Simulation summary

At the r2SCAN+U level, Ni4AlGeO8 (space group R3m, No. 160) shows a volume of 9.8 A^3/atom.

According to DFT-r2SCAN, Cr3SnS3 (space group Cm) has a volume of 18.4 A^3/atom.

According to r2SCAN+U, SrFe2SiO5 (space group P6_3, No. 173) has a volume of 13.4 A^3/atom.

At the r2SCAN+rVV10 level, Ti2VTeSe4 (space group P-1) shows a volume of 22.3 A^3/atom.

At the DFT-r2SCAN level, Y2V3Ni (space group C2) (no spin) shows a volume of 17.8 A^3/atom.

At the r2SCAN+rVV10 level, HgGeSb2 (space group I-42d, No. 122) shows a volume of 31.0 A^3/atom.

According to r2SCAN+rVV10, GaSi2Sb (space group P-42_1m, No. 113) has a volume of 23.9 A^3/atom.

According to r2SCAN+U, SrMnO3 (space group P63/mmc) has a volume of 11.3 A^3/atom.

According to r2SCAN+U+rVV10, Bi2CoO5 (space group Cmc2_1, No. 36) has a volume of 14.3 A^3/atom.

According to r2SCAN+rVV10, La2SbO5 (space group P-1, No. 2) has a volume of 15.6 A^3/atom.

According to DFT-r2SCAN, Fe3O2F4 (space group P4_2/mnm, No. 136) has a volume of 11.1 A^3/atom.

At the DFT-r2SCAN level, Ti2SiO6 (space group I-4, No. 82) shows a volume of 12.8 A^3/atom.

At the r2SCAN+U level, Cu2In2O5 (space group P2_12_12, No. 18) shows a volume of 12.0 A^3/atom. Experiment gives Cu2In2O5 (Pna21) a volume of 11.85 Å³/atom (diffraction).

At the DFT-r2SCAN level, CuIrO3 (space group P2/m, No. 10) shows a volume of 10.8 A^3/atom.

According to r2SCAN+U, Ag2HfVO5 (space group R-3, No. 148) has a volume of 16.5 A^3/atom.

At the DFT-r2SCAN level, FrDy2AlO5 (space group R32, No. 155) shows a volume of 15.6 A^3/atom.

At the r2SCAN+rVV10 level, LiCa2BiO (space group P4/mmm, No. 123) shows a volume of 20.2 A^3/atom.

At the r2SCAN+rVV10 level, Sb2SiS6 (space group Fdd2) shows a volume of 26.6 A^3/atom.

At the DFT-r2SCAN level, ScGaO2 (space group Cmcm) shows a volume of 13.4 A^3/atom.

At the DFT-r2SCAN level, V2GaSn (space group F-43m, No. 216) shows a volume of 16.5 A^3/atom.

According to r2SCAN+U, NaLi3Mo2Tc2O12 (space group Pn-3, No. 201) has a volume of 10.3 A^3/atom.

According to DFT-r2SCAN, HoMn2Si2 (space group I4/mmm, No. 139) has a volume of 15.6 A^3/atom. Experiment gives HoMn2Si2 (I4/mmm) a volume of 15.93 Å³/atom (diffraction).

According to DFT-r2SCAN, MgTa (space group P2_1/m, No. 11) has a volume of 20.5 A^3/atom.

At the DFT-r2SCAN level, La2TiAu4O2 (space group Pnma, No. 62) shows a volume of 19.7 A^3/atom.

At the DFT-r2SCAN level, ScGa (space group Cmcm) shows a volume of 19.9 A^3/atom. In the lab, it shows a volume of 19.98 Å³/atom (diffraction).

At the DFT-r2SCAN level, CaMg3Nb5 (space group P4/nmm, No. 129) shows a volume of 21.5 A^3/atom.

According to DFT-r2SCAN, Hf3O4 (space group P-1, No. 2) has a volume of 13.2 A^3/atom.

According to r2SCAN+U, FeMoF6 (space group C2/m, No. 12) has a volume of 15.8 A^3/atom.

According to DFT-r2SCAN, La3Y2Si5 (space group P63/mmc) has a volume of 28.1 A^3/atom.

At the DFT-r2SCAN level, Al2SnSi2 (space group P-3m1) shows a volume of 20.4 A^3/atom.

At the r2SCAN+U level, Fe2VO5 (space group P4_122, No. 91) shows a volume of 12.4 A^3/atom.

According to DFT-r2SCAN, CaSiAs2S6 (space group Cm, No. 8) has a volume of 27.2 A^3/atom.